Computed values

## Hg3Cd3S4Se2 [P3m1]
PET-OMAD-S (machine-learned potential) results
GH: 14.44 GPa
E_VRH: 39.85 GPa
C11: 75.90 GPa
C12: 49.13 GPa
C13: 40.84 GPa
C33: 86.35 GPa

## Cd3HgS2Se2 [P3m1]
Stillinger-Weber (force field) results
GH: 31.60 GPa
E_VRH: 80.29 GPa
C11: 103.2 GPa
C12: 38.47 GPa
C13: 33.75 GPa
C33: 106.2 GPa

## 3R-WSe2 [R3m]
rVV10 results
GH: 32.49 GPa
E_VRH: 80.49 GPa
C11: 176.2 GPa
C12: 38.47 GPa
C13: 16.68 GPa
measured: WSe2 (P63/mmc): Young's modulus 258.6 GPa (monolayer)

## SnIn3Au2Pd2 [Amm2]
MACE-MPA-0 (machine-learned potential) results
GH: 17.15 GPa
E_VRH: 47.59 GPa
νH: 0.387
longitudinal wave velocity of the polycrystalline aggregate: 2.934 km/s
vt (polycrystal): 1.258 km/s
θD from the mean sound velocity: 154.7 K

## W5V2N7 [Amm2]
PET-MAD-S 1.6 (machine-learned potential) results
GH: 147.6 GPa
E_VRH: 385.5 GPa

## InGaO3 [P63/mmc]
PBE results
GH: 72.63 GPa
E_VRH: 190.3 GPa
C11: 256.4 GPa
C12: 133.9 GPa
C13: 118.4 GPa

## Al2PAs [P213]
PET-OMAD-S (machine-learned potential) results
GH: 40.77 GPa
E_VRH: 103.3 GPa
C11: 124.5 GPa
C12: 48.32 GPa
C44: 42.65 GPa
νH: 0.267

## SiMoN2 [R-3m]
MACE-MPA-0 (machine-learned potential) results
GH: 118.9 GPa
E_VRH: 315.8 GPa
C11: 542.4 GPa
C12: 221.2 GPa
C13: 163.8 GPa
C33: 564.0 GPa

## NbHfSi2O8 [I-4]
SevenNet-0 (machine-learned potential) results
GH: 86.78 GPa
E_VRH: 230.5 GPa
C11: 386.8 GPa
C12: 183.2 GPa
C13: 149.1 GPa
C33: 301.7 GPa

## cuprite Cu2O
RPBE+D3 results
GH: 5.30 GPa
E_VRH: 15.61 GPa
C11: 104.9 GPa
C12: 97.11 GPa
C44: 6.50 GPa
measured: shear modulus 10.3 GPa (Cu2O type, 293 K, Hill average from single-crystal elastic constants, ultrasonic pulse), Young's modulus 30.1 GPa, C11 121 GPa, C12 105 GPa, C44 10.9 GPa (4 K, ultrasonic pulse echo)

## AlNiPtCo [Pmmm]
PET-OMat-S (machine-learned potential) results
GH: 74.05 GPa
E_VRH: 195.3 GPa
νH: 0.319
longitudinal wave velocity of the polycrystalline aggregate: 4.997 km/s
vt (polycrystal): 2.577 km/s
θD from the mean sound velocity: 368.7 K

## BaTaS3 [P63/mmc]
PET-OMAD-S (machine-learned potential) results
GH: 15.50 GPa
E_VRH: 42.28 GPa
C11: 83.87 GPa
C12: 32.30 GPa
C13: 26.65 GPa
C33: 135.1 GPa

## Nb2SrBaO6 [P4/mmm]
MACE-MPA-0 (machine-learned potential) results
GH: 71.77 GPa
E_VRH: 187.7 GPa
C11: 255.3 GPa
C12: 142.6 GPa
C13: 88.62 GPa
C33: 312.7 GPa

## Al3Ta3C5 [P63/mmc]
PET-MAD-S 1.6 (machine-learned potential) results
GH: 141.1 GPa
E_VRH: 344.8 GPa
C11: 412.8 GPa
C12: 155.2 GPa
C13: 118.2 GPa
C33: 288.2 GPa

## Cu4Ag2Ni [I4mm]
PET-OMat-S (machine-learned potential) results
GH: 30.00 GPa
E_VRH: 83.38 GPa
C11: 152.7 GPa
C12: 102.1 GPa
C13: 123.3 GPa
C33: 131.3 GPa

## BiGaTlI [P63mc]
PET-OMAD-S (machine-learned potential) results
GH: 7.59 GPa
E_VRH: 20.83 GPa
C11: 35.86 GPa
C12: 28.68 GPa
C13: 13.23 GPa
C33: 64.04 GPa

## Hf2SrBaO6 [Pmm2]
MACE-MPA-0 (machine-learned potential) results
GH: 96.88 GPa
E_VRH: 241.9 GPa
νH: 0.248
longitudinal wave velocity of the polycrystalline aggregate: 6.110 km/s
vt (polycrystal): 3.535 km/s
θD from the mean sound velocity: 478.9 K

## Hg4SSe3 [Cm]
MACE-MPA-0 (machine-learned potential) results
GH: 12.39 GPa
E_VRH: 33.79 GPa

## wurtzite CdTe, Cmc2₁ starting structure
bond-order (force field) results
GH: 15.79 GPa
E_VRH: 41.48 GPa
C11: 59.36 GPa
C12: 27.78 GPa
C13: 23.82 GPa
C33: 63.66 GPa
measured: CdTe (F-43m): shear modulus 13.9 GPa (polycrystal); CdTe (cubic, F-43m): Young's modulus 36.52 GPa

## Cd3ZnS4 [P-43m]
PBEsol results
GH: 20.84 GPa
E_VRH: 56.56 GPa
C11: 81.84 GPa
C12: 57.76 GPa
C44: 30.10 GPa

## InScN2 [P4/mmm]
PBE results
GH: 111.4 GPa
E_VRH: 276.4 GPa
C11: 354.1 GPa
C12: 67.01 GPa
C13: 120.0 GPa

## AlGa4As5 [I-4]
PET-OMat-S (machine-learned potential) results
GH: 39.13 GPa
E_VRH: 96.64 GPa
νH: 0.235
Vickers hardness predicted by an empirical model: 5.908 GPa
longitudinal wave velocity of the polycrystalline aggregate: 4.874 km/s
vt (polycrystal): 2.869 km/s

## AlHfCr2N4 [P2/m]
PET-OMat-S (machine-learned potential) results
GH: 161.2 GPa
E_VRH: 399.9 GPa
νH: 0.240
longitudinal wave velocity of the polycrystalline aggregate: 7.693 km/s
vt (polycrystal): 4.499 km/s
θD from the mean sound velocity: 700.8 K

## InAs [P63mc], in the InP lattice
MACE-MPA-0+D3(BJ) (machine-learned potential) results
GH: 17.52 GPa
E_VRH: 49.26 GPa
C11: 110.6 GPa
C12: 86.78 GPa
C13: 61.32 GPa
C33: 147.4 GPa
measured: unstrained InAs (F-43m): shear modulus 29.5 GPa (isotropic average of measured elastic constants), Young's modulus 76 GPa (polycrystal)